First-principles data

rVV10 predicts that Mo3S3Se2Te (space group #8) (remark: without LO-TO splitting) has an ω_max(Γ) of 399 cm^-1.

PBEsol+D3(BJ) gives AlN (space group #136) (+3% strain along the [110] axis, no transverse cell relaxation) a calculated lowest direct bandgap of 3.764 eV. In experiments on AlN (F-43m), the smallest direct gap is 5.93 eV (film, spectroscopic ellipsometry).

PBEsol gives Ga3AlP3N (space group #38) a formation energy per atom of -0.39 eV per atom.

PBEsol gives MnIrCoGe (space group #216) (P = 6 GPa) a density of states N(E) averaged over approximately EF ± 0.2 eV of 0.265 states/eV per atom, a mean Fermi velocity ⟨vF⟩ of 5.718 10⁵ m/s, a spin polarization near EF of 95.52 % and a largest single-site spin moment (m_max) of 3.264 Bohr magnetons.

PET-OMat-S (machine-learned potential) gives TiRh2Ga (space group #139) a formation energy per atom of -0.87 eV per atom.

r2SCAN+D3(BJ) gives Ga2AlP2As (space group #156) (+1.2% equibiaxial strain in (0001)) a volume per atom of 21.4 Å³ per atom.

r2SCAN+rVV10 gives CdZnAl3InO8 (space group Cm) a calculated electronic band gap of 2.36 eV.

LDA gives orthorhombic SiS2 a calculated lowest direct bandgap of 3.120 eV.

r²SCAN gives Mg2Co3Ga (space group #166) a frequency of the lowest Γ-point optical mode (negative values denote imaginary frequencies) of 145.2 cm^-1.

optB86b-vdW predicts that CaZn2Si (space group #166) has a volume per atom of 19.9 Å³ per atom.

PBE0 gives GaAl3BAs5 (space group R3m) a calculated electronic band gap of 1.63 eV.

LDA predicts that YHfN (space group P-6m2) has a calculated electronic band gap of 0.00 eV.

rVV10 predicts that Zr2S3Te (space group #156) (+1% equibiaxial strain in (0001)) has a density of states N(E) averaged over approximately EF ± 0.2 eV of 0.262 states/eV per atom, an E_strained − E_unstrained of 1.637 meV/atom and an average in-plane stress (tensile positive) of 1.125 GPa.

SevenNet-0 (machine-learned potential) predicts that Ta2V4AsP5 (space group #8) has a Voigt–Reuss–Hill shear modulus of 61.79 GPa, a Young's modulus (Voigt–Reuss–Hill average) of 163.8 GPa, a highest zone-center phonon frequency of the computed cell of 350.3 cm^-1, a Voigt-Reuss-Hill Poisson ratio ν_VRH of 0.325, an aggregate compressional wave velocity VP of 5.628 km s⁻¹ and a shear sound speed (polycrystalline) of 2.864 km s⁻¹.

LDA predicts that LaMg2Cu2 (space group #139) has a calculated electronic band gap of 0.00 eV.

TM gives Rb2KNbO4 (space group #121) a mh* (harmonic average over directions) of 3.205 m0.

HSE06 gives Ti2SiC (space group #123) a volume per atom of 13.1 Å³ per atom.

HSE06 predicts that BaMg2Cu2 (space group #139) has a frequency of the lowest Γ-point optical mode (negative values denote imaginary frequencies) of 87.51 cm^-1.

LDA gives AgRhSe2 (space group #160) (remark: doubtful: the gap is so narrow that the bands may be crossed or inverted) a calculated electronic band gap of 0.09 eV.

r²SCAN gives Au4Ag2ZnCd (space group I4/mmm) (+2% uniaxial strain along [110]) a frequency of the lowest Γ-point optical mode (negative values denote imaginary frequencies) of 50.03 cm^-1.

vdW-DF2 predicts that L10 NiFe (space group P4/mmm) (+1% biaxial strain in the (110) plane) has a net spin moment of 1.62 μB per atom. Experimentally, unstrained NiFe (alloy, Fm-3m) has a saturation moment per atom of 1.64 μB (magnetic induction).

PBEsol gives Mn2Fe4Al3In3 (space group I4/mmm) a Voigt-Reuss-Hill Poisson ratio ν_VRH of 0.357, an aggregate compressional wave velocity VP of 4.335 km s⁻¹, a shear sound speed (polycrystalline) of 2.045 km s⁻¹ and a Debye temperature from elastic constants of 284.2 K.

PET-OMAD-S (machine-learned potential) predicts that Ca2AuAs (space group #225) (remark: without LO-TO splitting) has an ω_max(Γ) of 193 cm^-1.

r2SCAN+SOC predicts that Rb2SnHg2Te4 (space group #12) has a volume per atom of 36.7 Å³ per atom.

r²SCAN gives L12 Fe3Ge (-0.8% equibiaxial strain in (001)) a mass density of 8.145 g cm⁻³, a mean distance to the closest neighbouring atom of 2.571 Å, a shortest Fe–neighbor distance in the first coordination shell of 2.571 Å, a maximum first-shell Fe–neighbour separation r_max of 2.595 Å and an out-of-plane strain ε⊥ for the (001) orientation of 0.995 %.

r²SCAN predicts that MgCN2 (space group Pnma) (at 1.5 GPa) has a lattice parameter a of 10.74 Å, a lattice constant b of 3.234 Å, a c-axis length of 4.762 Å, a mass density of 2.583 g cm⁻³, a mean distance to the closest neighbouring atom of 1.459 Å and a shortest N–neighbor distance in the first coordination shell of 1.222 Å.

HSE06 predicts that Ga4PAs2Sb (space group #111) has a calculated lowest direct bandgap of 0.898 eV.

PET-OMAD-S (machine-learned potential) gives ZnLa2N2 (space group #139) a volume per atom of 17.7 Å³ per atom.

r²SCAN predicts that Rb2As2Cl3F5 (space group #1) (remark: doubtful: the cell and its end members may not have kept one structure) has an alloy formation enthalpy from the C2 parent compounds RbAsF4 and RbAsCl4 of -3.504 meV/atom.

LDA gives Rb2AuCl (space group R-3m) a calculated lowest direct bandgap of 2.957 eV.

PBEsol predicts that InGa6P7 (space group #44) (under biaxial strain of +2.4% in the (001) plane, other dimensions fixed) has an E_strained − E_unstrained of 13.12 meV/atom and an average in-plane stress (tensile positive) of 3.996 GPa.

LDA gives Hg4Zn2S3Se3 (space group #156) (-0.75% equibiaxial strain in (0001)) a volume per atom of 24.2 Å³ per atom.